Simulation summary

Within HSE06, a (100)-oriented surface of Zn3Ni7 in C2/m (12.4 Å film) (remark: doubtful: the run may have ended in a false, metastable or unconverged electronic or spin state) is found to have a vacuum work function of 4.22 eV.
In experiments on undoped AgGaS2 (I-42d), the band gap is 2.73 eV (direct). Substitutional titanium on the silver site in tetragonal silver thiogallate (1 in 8) was studied in r2SCAN+D3(BJ)-ATM (remark: doubtful: the moment doesn't fit the electron count, so bands are partly filled on this k-mesh), where its calculated widest gap in the density of states around E_F equals 1.112 eV and its calculated energy separation between the highest filled and lowest empty states equals 0.000 eV.
A (10-10)-oriented surface of RhYMg in P-62m (12.5 Å film) was studied in r2SCAN+SOC (remark: doubtful: it includes the strain energy of another functional's geometry), where its surface energy equals 1.22 J/m².
Within HSE06, a (010)-oriented surface of CuNbTe2 in P21/m (7.5 Å film) is found to have an electron affinity of 4.09 eV.
Within HSE06, a (100)-oriented surface of Ni8Co4Fe in C2/m (3.9 Å film) is found to have a calculated E_g of 0.00 eV.
Sn2AuNi in Pmmn was studied in r2SCAN+rVV10, where its V/N equals 19.7 A^3/atom.
A sheet of CrTe2I in C2/m (1 layer) was studied in r2SCAN+D3(BJ) (remark: doubtful), where its effective mass of electrons equals 0.93 m_0.
A (001)-oriented surface of PtRu6Nb5 in Immm (19.0 Å film) was studied in HISS, where its calculated E_g equals 0.00 eV.
A (010)-oriented surface of CdAg2SiS3Se in Cm (7.8 Å film) was studied in r²SCAN, where its electron affinity equals 4.30 eV.
Within r²SCAN, In2Ni2Co2ZrHf in P-4m2 is found to have a magnetic moment of 0.49 μB/atom.
Within SG4, a neutral Zr vacancy (site 1 of 3) in Zr5C4N in C2/m (30-atom cell, from the pure elements) (remark: doubtful: it includes the strain energy of another functional's geometry) is found to have a formation enthalpy of 9.99 eV.
Mo4S2TeSe5 in Pm was studied in PET-OMat-S (machine-learned potential) (remark: doubtful: it includes the strain energy of another functional's geometry), where its mixing enthalpy with respect to Pmn21 Mo2STe3 and Pmn21 Mo2SSe3 equals 6.061 meV atom⁻¹.
Nb4SeS in Imma was studied in r2SCAN+D3(BJ), where its V/N equals 18.0 A^3/atom.
Within PBEsol, a (110)-oriented surface of SnZnCoRh in F-43m (4.3 Å film) is found to have a magnetic moment of 0.24 μB/atom.
Substitutional zinc on the silicon site in Pd5Y2Si2 in P4/mmm (1 in 8) was studied in PET-OMAD-S (machine-learned potential), where its ΔE_sub equals 1.13 eV.
Within r²SCAN, lead(IV) oxide (PbO2) in Pnma is found to have a cell length a of 8.087 Å, a lattice parameter b of 3.512 Å and a lattice constant c of 5.633 Å.
Within r²SCAN, substitutional lutetium on the yttrium site (next to 2 Sb, 1 Sn and 3 Te) in SnY8Sb3Te4 in R-3m (12.5% Lu) is found to have a N(E) within ~0.4 eV of E_F of 0.344 states/eV per atom.
Within PET-OMat-S (machine-learned potential), Mn2YGe2 in I4/mmm is found to have a formation energy from the elements of -0.51 eV per atom.
Substitutional bromine on the boron site in V3B2 in P4/mbm (1 in 12) was studied in LDA (remark: doubtful: it includes the strain energy of another functional's geometry), where its ΔE_sub equals 4.62 eV.
Within HSE06, substitutional silicon on the arsenic site (next to 1 Al and 3 In) in AlInAsSb in P3m1 (1 in 8) is found to have a calculated widest gap in the density of states around E_F of 0.409 eV and a calculated energy separation between the highest filled and lowest empty states of 0.000 eV.
A (100)-oriented surface of Ga3ZnCa in I4mm (8.3 Å film) was studied in OFR2 (remark: doubtful: it includes the strain energy of another functional's geometry), where its surface energy equals 0.95 J/m².
Within PBEsol, a (10-11)-oriented surface of AuPd2Si4 in R-3m (10.0 Å film) is found to have a N(E) within ~0.2 eV of E_F of 0.323 states/eV per atom.
Within LAK, Sn3Bi12S19Cl2 in P31m (far pair) (remark: doubtful: it includes the strain energy of another functional's geometry) is found to have a pair binding energy (negative = bound) of 0.187 eV.
As measured, undoped SiO2 (α-quartz, P3121) has a band gap of 8.9 eV. Within LAK, Fe substituting for Si in α-cristobalite SiO2 in P41212 (25% Fe) is found to have a calculated widest gap in the density of states around E_F of 2.021 eV and a calculated energy separation between the highest filled and lowest empty states of 0.811 eV.
InLaTl2O4 in P2/m was studied in HSE06, where its calculated E_g equals 1.61 eV.
Neutral nitrogen at an interstitial site in IrLi2Si3 in P63/mmc (36-atom cell, from the pure elements) was studied in LDA (remark: doubtful: it includes the strain energy of another functional's geometry), where its formation enthalpy equals -0.57 eV.
Within HSE06, Sr6ZnBi2 in P31m is found to have a N(E) within ~0.4 eV of E_F of 0.569 states/eV per atom.
Within BEEF-vdW, a neutral fluorine vacancy in MnCaF6 in P312 (24-atom cell) is found to have a total spin moment m_s of the cell of 10 μ_B and a highest spin moment of any atom of 3.608 μ_B.
Within r2SCAN+rVV10+SOC, a (10-10)-oriented surface of CdPb2Se3 in P-3m1 (3.6 Å film) (remark: doubtful: it includes the strain energy of another functional's geometry) is found to have a surface energy of 0.51 J/m².
Within r2SCAN+rVV10, a neutral Co-on-Ir antisite (site 1 of 3) in Mo2Ir3Co3 in Pm (32-atom cell, from the pure elements) (remark: doubtful: it includes the strain energy of another functional's geometry) is found to have a formation enthalpy of 0.88 eV.
As measured, BaMnF4 (Cmc21) has a volume of 15.93 Å³/atom (255 K, diffraction). barium manganese fluoride (BaMnF4) in Cmc21 was studied in PBEsol (remark: not the ground state), where its V/N equals 15.6 A^3/atom.
The (101) surface of Ti5AuIn4 in P4/mmm (11.7 Å film) was studied in PBEsol, where its vacuum work function equals 3.80 eV.